First-principles data

Ti2AlN MAX phase, under 10 GPa | DFT-PBEsol | phonon-limited in-plane resistivity ρ_ab at 300 K 13.39 μΩ cm | phonon-limited electrical resistivity ρ_c at 300 K 19.20 μΩ cm | electron-phonon coupling parameter 0.245 | electronic mean free path ℓ at 300 K 10.12 nm; vs experiment: Ti2AlN (MAX phase, P63/mmc) at ambient pressure: resistivity 35.002 μΩ cm (polycrystal, conductivity of a pellet); Ti2AlN (P63/mmc) at ambient pressure: resistivity 39 μΩ cm (295 K)
In4P3As in I-42m | DFT (LDA) | transverse elastic wave velocity in the polycrystal 2.530 km/s | Debye temperature from elastic wave velocities 286.5 K
BeZn2S3 in P3m1 | GLLB-SC | calculated VBM–CBM gap 4.60 eV
CdSO4 in I-4 | DFT-PBEsol | bulk elastic modulus 12 GPa